{"formula": "ZrGeO4 (zirconium germanate)", "sg": "I41/amd, #141", "xc": "PET-OMat-S+D3(BJ) (machine-learned potential)", "mean atomic volume [Å³ per atom]": 11.9, "measured": "ZrGeO4 (I41/a): volume = 10.41 Å³/atom (diffraction)"}